We ran r²SCAN on Mn2Ni (Pnma, no. 62) and found that its B0 is 114 GPa.

When Sr2Sn (Pnma, no. 62) (light: 638, lifetime: 1, gap: HSE06, bands: semilocal, shift: -0.09) is calculated with AMSET (on r²SCAN's bands) (remark: with an input set by hand), the electron mobility μn in the solar cell is 143.9 cm² V⁻¹ s⁻¹ and the hole mobility (μh) of the cell's absorber is 41.9 cm² V⁻¹ s⁻¹.

When Tl2BaTe2 (R-3m, no. 166) is calculated with r²SCAN+rVV10, the net spin moment is 0.0 Bohr magnetons per atom.

When YV2Ga4 (I4/mmm, no. 139) is calculated with r²SCAN, the mass density is 6.72 g/cc, the energy above the lowest-energy combination of other phases is -9 meV per atom, the energy of cohesion is 4.06 eV per atom and the N(EF) is 0.51 per eV per atom.

We ran r²SCAN+U on KV3O7 (Pmmn, no. 59) and found that its shear modulus μ is 25 GPa and its modulus of elasticity is 59 GPa.

When Ca2SeBr2 (P-3m1, no. 164) is calculated with r²SCAN, the net spin moment is 0.0 Bohr magnetons per atom.

When Ca2H3Br (P-3m1, no. 164) is calculated with r²SCAN, the mass density is 3.01 g/cc, the energy above the lowest-energy combination of other phases is 14 meV per atom and the energy of cohesion is 3.17 eV per atom.

We ran r²SCAN on CaPdGa6 (P4/mmm, no. 123) and found that its mass density is 6.25 g/cc, its energy of cohesion is 3.35 eV per atom and its N(EF) is 0.262 per eV per atom.

We ran r²SCAN+rVV10 on wurtzite-derived Mg2PN3 and found that its average volume per atom is 11 Å3/atom. Experimentally, it has a volume of 10.87 Å³/atom (diffraction).

We ran r²SCAN+rVV10 on Nd3Ni2Al5(100) surface (P4/mbm, no. 127) (spin polarization neglected) and found that its vacuum work function is 3.4 eV.

When Mg4Te3Se(120) surface (Pmn2_1, no. 31) is calculated with r²SCAN, the surface formation energy is 0.4 J m-2.

When MnFe2Co (Fm-3m, no. 225) is calculated with r²SCAN, the shear modulus μ is 59 GPa and the modulus of elasticity is 157 GPa.

We ran PBEsol+DMFT at 600 K on Fe3O4 (Imma) and found that its magnetic-ion share of the DOS at whichever edge of that gap has the smaller share is 63 %.

When Cu2CoSiO5 (C2/m) is calculated with r²SCAN+U, the average volume per atom is 11 Å3/atom.

We ran r²SCANh on BaCuB2O5 (C2, no. 5) and found that its r²SCANh bandgap Eg is 3.07 eV and its r²SCANh direct–fundamental gap difference is 0.32 eV.

We ran r²SCAN on Mn2FeGa3 (P4/mmm, no. 123) and found that its net spin moment is 0.0 Bohr magnetons per atom.